Calculated properties

Within r²SCAN, RhAuCd2In2 in P4mm (3 + 3 superlattice) is found to have a DOS within ~0.4 eV of EF of 0.419 states/eV per atom. Within HSE06, MoAs2 in P63/mmc is found to have a calculated bandgap of 0.0 eV. In experiments on MoAs2 (C2/m), the band gap is 0 eV (a metal, no gap). Within PBEsol, GePtSe in P213, #198 is found to have a ΔEf of -0.6 eV/atom. Within MACE-MPA-0 (machine-learned potential), Ni4W in Immm, #71 is found to have a volume of 12 Å3/atom. In the lab, Ni4W (I4/m) shows a volume of 11.67 Å³/atom (diffraction). Within MS-B86bl, ZrNiGe in Pnma (remark: doubtful: it includes the strain energy of another functional's geometry) is found to have a ΔEf of -0.9 eV/atom. Within SCAN, Pb2Rh in Cmce, #64 (remark: doubtful: it includes the strain energy of another functional's geometry) is found to have a ΔEf of -0.1 eV/atom. rocksalt tantalum(IV) carbide was studied in rev-vdW-DF2, where its VRH Poisson's ratio equals 0.220, its polycrystalline P-wave velocity equals 6.644 km s⁻¹, its transverse acoustic velocity vT in polycrystalline form equals 3.979 km s⁻¹ and its Debye temperature from elastic constants equals 589.4 K. Experimentally, it has a Poisson's ratio of 0.24 (298 K) and a Debye temperature of 616 K (calorimetric, per gram-atom of alloy, low-temperature heat capacity). Within HSE06, AgAl2AuS4 in P3m1, #156 (m/n superlattice, m = 3, n = 3) is found to have a volume of 18 Å3/atom. ordered Co3Al0.5Ga0.5 in P4/mmm, #123 (m/n superlattice, m = 1, n = 1) was studied in LDA, where its DOS within ~0.4 eV of EF equals 1.443 states/eV per atom, its spin polarization around the Fermi energy equals -47.58 % and its maximum local spin moment equals 1.458 Bohr magnetons. Within r²SCAN, AuCdPd4W2 in R-3m, #166 (m/n superlattice, m = 2, n = 2) is found to have a volume of 16 Å3/atom. Within MACE-MPA-0 (machine-learned potential), Y3TiO in Pm-3m is found to have a ΔEf of -1.1 eV/atom. Within r²SCAN, Al2NiPtZr8 in P422, #89 is found to have a mass density of 7.106 g/cm³, an average nearest-neighbor distance ⟨dNN⟩ of 2.756 Å, a lattice parameter along the a axis of 6.736 Å, a cell parameter along the c axis of 5.344 Å and an average distance from Al to its 10 nearest neighbors of 2.872 Å. Within r²SCAN, CoNiCuSn in Pm (2 + 2 superlattice) (remark: doubtful: it includes the strain energy of another functional's geometry) is found to have a ΔEf of 0.1 eV/atom. ordered Os4Al0.5Ga0.5 in P4/n, #85 (m/n superlattice, m = 2, n = 2) was studied in r²SCAN, where its volume equals 14 Å3/atom. LaMn4Zr in F-43m, #216 (m/n superlattice, m = 1, n = 1) was studied in PBEsol, where its volume equals 15 Å3/atom. Within PET-OMat-S (machine-learned potential), In in I4/mmm (remark: doubtful) is found to have an elastic modulus C11 of 43.34 GPa, an elastic modulus C12 of 35.17 GPa, an elastic modulus C13 of 35.26 GPa, an elastic modulus C33 of 43.41 GPa and an elastic modulus C44 of -0.17 GPa. When it is measured, the C11 is 44.5 GPa (single crystal, 293 K), the C12 is 40.06 GPa (bct, single crystal, 300 K), the C13 is 40.5 GPa (single crystal, 293 K), the C33 is 45.15 GPa (bct, single crystal, 300 K) and the C44 is 6.5 GPa (single crystal). Within rMS-RPBEl, CNO2Ti4 in P4/mmm, #123 (m/n superlattice, m = 2, n = 2) is found to have a volume of 10 Å3/atom. Within r²SCAN, VCoGe2 in P4/nmm is found to have a volume of 13 Å3/atom. Within vdW-DF-cx, MoPt3 in Pm-3m, #221 (remark: doubtful: the run may have ended in a false, metastable or unconverged electronic or spin state) is found to have a net magnetization of 0.0 μB/atom. Within PBEsol, A15 Mo3Pt in Pm-3n is found to have a DOS within ~0.4 eV of EF of 0.957 states/eV per atom. Within WC, AgCuAuBr4 in I-4 is found to have a volume of 26 Å3/atom. SnPbTe2 in P-3m1 (1 + 1 superlattice) was studied in HSE06, where its DOS within ~0.4 eV of EF equals 0.089 states/eV per atom. A two-dimensional (2D) nanosheet of GaNi3Te2 (180°-twisted bilayer, Te-on-Ga stacking) was studied in PBEsol+DMFT, where its largest long-lived d-shell local moment in the paramagnetic state equals 0.087 Bohr magnetons, its max. instantaneous d moment equals 0.997 Bohr magnetons and its mass enhancement factor equals 1.312. Cu2InNi2Y in Imm2, #44 (m/n superlattice, m = 1, n = 1) was studied in vdW-DF-cx, where its DOS within ~0.4 eV of EF equals 0.629 states/eV per atom.